ordered Cs0.5K0.5Cl0.5I0.5 (R3m) was studied in HSE06@PBE, where its calculated direct gap Eg,dir equals 4.710 eV.

ordered SrHf0.5Ti0.5O3 (Amm2) (-1.5% biaxial strain in the (001) plane) was studied in LDA (remark: doubtful: the differences between the cells may be largely numerical noise or rounding), where its average electron effective mass equals 2.44 m₀.

Pb2ZrSnO6 (Amm2) was studied in LDA, where its calculated band-gap energy equals 2.26 eV.

Within RPBE, BaSr2O3 (P-3m1) (-3% uniaxial strain along [0001]) is found to have a strain energy Es of 6.509 meV/atom and a uniaxial stress (+ tensile, − compressive) of -3.472 GPa.

LiNiIrO4 (P1) was studied in PBE+U, where its net magnetization equals 0.00 μ_B/atom.

Within r²SCAN, GeCuTe2 (P4/mmm) (remark: doubtful: it includes the strain energy of another functional's geometry) is found to have an E_form of 0.07 eV/atom.

Experiment gives FePt (P4/mmm) an ordered moment of 2.8 μB (for Fe). iron platinum (Pm-3m) was studied in GGA-PBE (remark: not the ground state), where its electronic DOS in a window of about ±0.2 eV centered on the Fermi energy equals 1.309 states/eV per atom, its mean carrier speed at the Fermi energy equals 3.258 10⁵ m/s, its spin polarisation in the vicinity of the Fermi level equals -80.07 % and its max. atomic spin moment ms equals 2.930 Bohr magnetons.

Within MACE-MPA-0 (machine-learned potential), MnCoPtNi (Pmmm) (-2.25% biaxial strain in the (100) plane, other dimensions held) is found to have a strain energy Es of 19.99 meV/atom and a mean biaxial stress (tension positive) of -11.88 GPa.

ordered YIn1.5Ga0.5N3 (Cm) was studied in LDA, where its hole effective mass (harmonic mean over directions) equals 1.482 m₀.

Within PET-MAD-S 1.6 (machine-learned potential), MgSnSiO5 (Amm2) (+2.4% uniaxial strain along [001]) is found to have a mean atomic volume of 11.2 A^3/atom.

Cs2FI (R-3m) was studied in vdW-DF-cx, where its calculated direct gap Eg,dir equals 3.710 eV.

Within GGA-PBE, WAl (P4/mmm) is found to have a mean atomic volume of 15.5 A^3/atom.

Within LDA, CuSnO2 (P4mm) is found to have a minimum optical phonon frequency ω_min at the Γ point (imaginary modes negative) of 152.5 cm-1.

Within LDA, CuNi2O3 (P-3m1) is found to have an electronic DOS in a window of about ±0.2 eV centered on the Fermi energy of 0.683 states/eV per atom, a spin polarisation in the vicinity of the Fermi level of 7.89 % and a max. atomic spin moment ms of 1.015 Bohr magnetons.

When LaMn2Si2 (I4/mmm) is measured, the ordered moment is 2.74 μB (for Mn, 4.2 K, neutron powder diffraction). Within GGA-PBE, LaMn2Si2 (I4/mmm) is found to have an electronic DOS in a window of about ±0.2 eV centered on the Fermi energy of 0.616 states/eV per atom, a spin polarisation in the vicinity of the Fermi level of -14.23 % and a max. atomic spin moment ms of 1.936 Bohr magnetons.

LiCaCu4 (Cmmm) (+1.5% biaxial strain in the (100) plane) was studied in GGA-PBE, where its lattice parameter along the a axis equals 4.981 Å, its unit-cell edge length b equals 9.390 Å, its c-axis lattice parameter equals 4.237 Å, its crystallographic density Dx equals 5.048 g/cm3, its mean nearest-neighbour (NN) spacing equals 2.601 Å and its shortest center-to-vertex distance in the Cu coordination polyhedron equals 2.491 Å.